Computed values

| Crystal | Space group | Case | Method | Remark | Result | measured |
|---|---|---|---|---|---|---|
| yttrium scandium indium nitride (YSc4InN6) | Cm | - | GGA-PBEsol | - | calculated energy gap 0.33 eV | - |
| zirconium titanium silicide (ZrTiSi2) | Pmc2_1 | -1% uniaxial strain along [001] | GGA-PBEsol | - | cell volume per atom 15.9 Å³/atom | - |
| C14 Zn2Ti | - | - | SCAN | - | calculated energy gap 0.00 eV | - |
| beryllium magnesium mercury selenide (BeMg3Hg3Se7) | R3m | - | DFT-LDA | doubtful: the gap is so narrow that the bands may be crossed or inverted | calculated energy gap 0.07 eV | - |
| TiNi2Al | Fm-3m | - | GGA-PBE | - | cell volume per atom 12.8 Å³/atom | - |
| manganese boride (MnB2) | P6/mmm | - | GGA-PBEsol | not the ground state | softest optical mode frequency at q = 0 (negative if unstable) 392.3 cm-1 | - |
| ilmenite-type NbLiO3 | - | - | GGA-PBEsol | doubtful: it includes the strain energy of another functional's geometry | formation energy -2.62 eV per atom | NbLiO3 (rhombohedral, R3c): formation enthalpy = -1342 kJ/mol (powder, 298 K, oxide melt solution calorimetry with thermochemical cycle) |
| lithium tantalum niobium sulfide (Li2TaNbS6) | R3 | - | GGA-PBE | - | directional harmonic mean hole mass ⟨1/m_h*⟩⁻¹ 0.734 m₀ | - |
| thallium nickel antimonide (TlNiSb2) | P-4m2 | on the lattice of TlAlSb2 | revPBE | - | DOS near E_F (about ±0.2 eV) 0.488 states/eV per atom; Fermi velocity averaged over the Fermi surface 4.156 10⁵ m/s | - |
| Ge-IV | - | - | GGA-PBEsol | - | DOS near E_F (about ±0.2 eV) 0.193 states/eV per atom; ΔE relative to the 2H diamond structure 95.03 meV atom⁻¹ | - |
| Co-Pd compound CoPd | Pm | - | GGA-PBEsol | - | magnetic moment 1.06 μB per atom | CoPd (alloy, Fm-3m): saturation moment per atom = 1.165 μB (magnetic induction) |
| α-TiNBr | Pmmn | +1.5% biaxial strain in the (001) plane | PBE+D3(BJ) | without LO-TO splitting | top zone-centre optical mode 607 cm-1 | - |
| Fe2Pt3Pd3 | P4mm | - | PET-OMat-S (machine-learned potential) | - | cell volume per atom 14.8 Å³/atom | - |
| AlPbS2F | P4/mmm | - | HSE06@PBE | - | calculated energy gap 1.00 eV | - |
| yttrium tantalum chloride (YTaCl8) | P2 | - | PBE+D3(BJ) | - | volumetric mass density 3.290 g/cm^3; mean nearest-neighbour distance 2.388 Å; unit cell dimension a 6.238 Å; unit-cell edge length b 7.424 Å; c 6.250 Å; cell angle beta (conventional cell) 105.2 ° | - |
| barium calcium tin oxide (BaCaSn2O6) | Pmm2 | - | SevenNet-l3i5 (machine-learned potential) | - | softest optical mode frequency at q = 0 (negative if unstable) -124.2 cm-1 | - |
| β-Si3N4 | P63/m | -0.75% biaxial strain in the (0001) plane | GGA-PBE | - | calculated energy gap 4.12 eV | unstrained Si3N4 (amorphous): band gap = 5.0 eV (298 K) |
| Sn2SeTe | R-3m | +1.5% uniaxial strain along [1-100] | GGA-PBE | - | unit cell dimension a 4.456 Å; c 42.83 Å; volumetric mass density 6.063 g/cm^3; mean nearest-neighbour distance 3.099 Å; shortest Sn–neighbor distance in the first coordination shell 3.046 Å; maximum distance from Sn to its first-shell neighbors 3.193 Å | - |
| palmierite-type Sr3P2O8 | - | +0.8% biaxial strain in the (0001) plane | mBJ | - | m_e* 2.16 m₀ | - |
| RuNiAgAl | F-43m | - | GGA-PBE | - | calculated energy gap 0.00 eV | - |
| HfZrO4 | Pc | +1.6% biaxial strain in the (001) plane, other dimensions held | SCAN | - | directional harmonic mean hole mass ⟨1/m_h*⟩⁻¹ 1.736 m₀ | - |
| Zn2Mg2SeTe3 | Pm | +3% biaxial strain in the (001) plane, other dimensions held | GGA-PBEsol | - | mean nearest-neighbour distance 2.653 Å; shortest Se–neighbor distance in the first coordination shell 2.579 Å; maximum distance from Se to its first-shell neighbors 2.643 Å | - |
| Si2GeC | Cm | at 16 GPa | GGA-PBEsol | - | cell volume per atom 13.5 Å³/atom | - |
| Sn4S5Se3 | Cm | Cm order with 50% unlike pairs | r²SCAN | doubtful: it includes the strain energy of another functional's geometry | energy difference ΔE with respect to the Cm arrangement having 33% dissimilar-atom pairs -4.062 meV atom⁻¹ | - |